Simulation summary

PBEsol run on MgAg3 (No. 47) finished: average volume per atom = 17.1 Å³ per atom; vs lab value: MgAg3 (Pm-3m): volume 17.34 Å³/atom (diffraction)
OFR2 run on HfZrPd3Ag (Imm2) finished: average volume per atom = 17.0 Å³ per atom
LDA run on Nb4B2SnSe (No. 187) finished: average volume per atom = 15.2 Å³ per atom
optB88-vdW run on Pt3Se4TeS (No. 8) finished: average volume per atom = 22.5 Å³ per atom
MACE-MPA-0+D3(BJ) (machine-learned potential) run on AlSeCl7 (No. 1), under 4 GPa finished: average volume per atom = 22.7 Å³ per atom; vs lab value: AlSeCl7 (P1) at ambient pressure: volume 28.02 Å³/atom (diffraction)
LDA run on Hf2PdSi2 (No. 71), under 4.5 GPa finished: average volume per atom = 15.5 Å³ per atom
r2SCAN run on RbIBr (No. 12) finished: average volume per atom = 45.8 Å³ per atom
PBEsol run on Al5Ni (P4/mmm) finished: average volume per atom = 14.7 Å³ per atom
PBEsol+U run on Pb3ZnS3Te (No. 160) finished: average volume per atom = 27.4 Å³ per atom
PET-OMAD-S (machine-learned potential) run on MgScCu2Ga2 (No. 164) finished: average volume per atom = 15.7 Å³ per atom
PBEsol run on ReSTe (F-43m) finished: average volume per atom = 21.0 Å³ per atom; vs lab value: volume 21.11 Å³/atom (296 K, diffraction)
r2SCAN run on Mg2SiTe4 (No. 121) finished: average volume per atom = 34.7 Å³ per atom
LDA run on YCo2Ge2 (No. 69) finished: average volume per atom = 15.0 Å³ per atom
r2SCAN run on RuPdSi (No. 129) finished: average volume per atom = 14.8 Å³ per atom
PBEsol run on Cu2ZnGeTe3Se (No. 1) finished: average volume per atom = 25.2 Å³ per atom
PET-OMat-S (machine-learned potential) run on Cs3AuBr2 (No. 71) finished: average volume per atom = 50.9 Å³ per atom